Computed values

When AlNi<sub>2</sub> [I4/mmm, tetragonal] is calculated with DFT (r2SCAN), the density is 7.100 g/cm³, the mean distance to the nearest neighbour is 2.431 Å, the lattice constant a is 2.801 Å, the lattice constant c is 8.606 Å and the mean distance from the Ni site to its 14 nearest neighbours is 2.610 Å.

When ScAuCo<sub>4</sub> [F-43m, cubic] is calculated with DFT (r2SCAN), the density is 9.924 g/cm³, the mean distance to the nearest neighbour is 2.546 Å, the lattice constant a is 6.838 Å and the mean distance from the Au site to its 16 nearest neighbours is 2.868 Å.

When sodium auride [Cmcm, orthorhombic] is calculated with DFT (r2SCAN), the density is 9.098 g/cm³, the mean distance to the nearest neighbour is 2.848 Å, the lattice constant a is 2.848 Å, the lattice constant b is 11.27 Å, the lattice constant c is 5.002 Å and the mean distance from the Na site to its 7 nearest neighbours is 2.960 Å.

When chalcopyrite copper aluminum telluride is calculated with DFT (r2SCAN), the density is 5.240 g/cm³, the mean distance to the nearest neighbour is 2.597 Å, the lattice constant a is 6.042 Å, the lattice constant c is 12.00 Å and the mean distance from Cu to its 4 nearest neighbours is 2.582 Å. Experimentally, it has a density of 5.5 g/cm³ (chalcopyrite) and a = 5.976, c = 11.8 Å (chalcopyrite, 298 K).

When Y<sub>2</sub>SnMoO<sub>8</sub> [I-4, tetragonal] is calculated with hybrid DFT (HSE06), the density is 5.785 g/cm³, the mean distance to the nearest neighbour is 1.943 Å, the lattice constant a is 5.200 Å, the lattice constant c is 11.05 Å and the mean distance from the Sn site to its 4 nearest neighbours is 1.970 Å.

We ran HSE06+D3 on BaOBr [C2/m] and found that its density is 4.907 g/cm³, its mean distance to the nearest neighbour is 2.413 Å, its lattice constant a is 6.998 Å, its lattice constant b is 5.751 Å, its lattice constant c is 7.861 Å and its β of the conventional cell is 93.78 °.

We ran DFT (r2SCAN) on YTeBr [P4/nmm, tetragonal] and found that its density is 5.894 g/cm³, its mean distance to the nearest neighbour is 3.071 Å, its lattice constant a is 4.529 Å, its lattice constant c is 8.143 Å and its mean distance from the Br site to its 8 nearest neighbours is 3.123 Å.

We ran HSE06+D3 on Bi4Sb2Se3 [P-3m1] and found that its density is 8.105 g/cm³, its mean distance to the nearest neighbour is 2.957 Å, its lattice constant a is 4.280 Å, its lattice constant c is 17.00 Å and its mean distance from the Sb site to its 6 nearest neighbours is 3.136 Å.

We ran DFT (r2SCAN) on ordered In<sub>0.2</sub>Ga<sub>0.4</sub>Al<sub>0.4</sub>As [Cm, monoclinic] and found that its density is 4.754 g/cm³, its mean distance to the nearest neighbour is 2.470 Å, its lattice constant a is 21.17 Å, its lattice constant b is 4.070 Å, its lattice constant c is 5.754 Å and its β of the conventional cell is 105.8 °.

We ran DFT (r2SCAN) on A15 niobium stannide [Pm-3n, cubic] and found that its density is 8.841 g/cm³, its mean distance to the nearest neighbour is 2.731 Å, its lattice constant a is 5.305 Å and its mean distance from the Nb site to its 14 nearest neighbours is 3.083 Å. In experiments on it, the density is 8.92 g/cm³ and a = 5.29 Å (X-ray diffraction).

When Hf3C2N [P-3m1] is calculated with DFT (r2SCAN), the density is 12.99 g/cm³, the mean distance to the nearest neighbour is 2.281 Å, the lattice constant a is 3.258 Å, the lattice constant c is 7.978 Å and the mean distance from the Hf site to its 6 nearest neighbours is 2.304 Å.

We ran DFT (r2SCAN) on Sc4Au6CuAg [I4mm] and found that its density is 11.81 g/cm³, its mean distance to the nearest neighbour is 2.825 Å, its lattice constant a is 4.981 Å, its lattice constant c is 17.38 Å, its mean distance from Ag to its 10 nearest neighbours is 2.874 Å and its mean distance from Cu to its 10 nearest neighbours is 2.860 Å.

We ran DFT (r2SCAN) on VNi<sub>5</sub> [P-62m, hexagonal] and found that its density is 8.909 g/cm³, its mean distance to the nearest neighbour is 2.457 Å, its lattice constant a is 4.304 Å, its lattice constant c is 4.001 Å and its mean distance from the V site to its 12 nearest neighbours is 2.482 Å.

We ran DFT (r2SCAN) on ordered In<sub>0.4</sub>Ga<sub>0.6</sub>N [Imm2, orthorhombic] and found that its density is 6.534 g/cm³, its mean distance to the nearest neighbour is 1.983 Å, its lattice constant a is 3.306 Å, its lattice constant b is 16.77 Å, its lattice constant c is 4.665 Å and its mean distance from the N site to its 4 nearest neighbours is 2.037 Å.

We ran DFT (PBEsol) on Ca<sub>2</sub>YLuCo<sub>4</sub>Ge<sub>4</sub> [C2/m, monoclinic] and found that its density is 6.760 g/cm³, its mean distance to the nearest neighbour is 2.560 Å, its lattice constant a is 16.27 Å, its lattice constant b is 4.106 Å, its lattice constant c is 7.119 Å and its β of the conventional cell is 115.9 °.

When AgCu<sub>2</sub>Zn<sub>4</sub> [I4/mmm, tetragonal] is calculated with DFT (r2SCAN), the density is 8.420 g/cm³, the mean distance to the nearest neighbour is 2.532 Å, the lattice constant a is 6.280 Å, the lattice constant c is 4.965 Å and the mean distance from the Ag site to its 20 nearest neighbours is 3.105 Å.

When neodymium oxide fluoride [P4/nmm, tetragonal] is calculated with DFT (PBEsol), the density is 7.794 g/cm³, the mean distance to the nearest neighbour is 2.325 Å, the lattice constant a is 3.507 Å, the lattice constant c is 6.209 Å and the mean distance from the Nd site to its 9 nearest neighbours is 2.463 Å. As measured, NdOF (phase not stated) has a density of 6.69 g/cm³.

When BaAg<sub>2</sub>AlSn [Imm2, orthorhombic] is calculated with DFT (r2SCAN), the density is 6.512 g/cm³, the mean distance to the nearest neighbour is 2.848 Å, the lattice constant a is 4.676 Å, the lattice constant b is 4.795 Å, the lattice constant c is 11.35 Å and the mean distance from the Al site to its 5 nearest neighbours is 2.721 Å.

We ran DFT (r2SCAN) on Zr<sub>2</sub>AgGa [P4/mmm, tetragonal] and found that its density is 7.819 g/cm³, its mean distance to the nearest neighbour is 2.945 Å, its lattice constant a is 3.067 Å, its lattice constant c is 8.130 Å and its mean distance from the Ga site to its 12 nearest neighbours is 2.967 Å.

We ran DFT (r2SCAN) on Zr2GeSiO8 [C2/m] and found that its density is 5.320 g/cm³, its mean distance to the nearest neighbour is 1.869 Å, its lattice constant a is 9.213 Å, its lattice constant b is 6.030 Å, its lattice constant c is 4.621 Å and its β of the conventional cell is 91.44 °.

When NbRu<sub>3</sub> [P6<sub>3</sub>/mmc, hexagonal] is calculated with DFT (PBEsol), the density is 11.50 g/cm³, the mean distance to the nearest neighbour is 2.689 Å, the lattice constant a is 5.514 Å, the lattice constant c is 4.342 Å and the mean distance from the Nb site to its 12 nearest neighbours is 2.728 Å.

When bismuth tribromide [C2/m, monoclinic] is calculated with r2SCAN+rVV10, the density is 5.282 g/cm³, the mean distance to the nearest neighbour is 2.873 Å, the lattice constant a is 7.135 Å, the lattice constant b is 12.34 Å, the lattice constant c is 6.825 Å and the β of the conventional cell is 110.2 °. Experiment gives BiBr3 (P21/c) a density of 5.6 g/cm³.

We ran DFT (PBEsol) on ZrIrCoAl [F-43m, cubic] and found that its density is 10.41 g/cm³, its mean distance to the nearest neighbour is 2.675 Å, its lattice constant a is 6.178 Å and its mean distance from the Co site to its 8 nearest neighbours is 2.675 Å.

We ran DFT (PBEsol) on silicon dioxide [P2<sub>1</sub>, monoclinic] (at 16 gigapascals) and found that its density is 3.106 g/cm³, its mean distance to the nearest neighbour is 1.596 Å, its shortest distance from Si to its first shell of neighbours is 1.587 Å, its longest distance from Si to its first shell of neighbours is 1.613 Å and its change in volume is -30.12 %. As measured, SiO2 (amorphous, fused quartz fiber) at ambient pressure has a density of 2.2 g/cm³.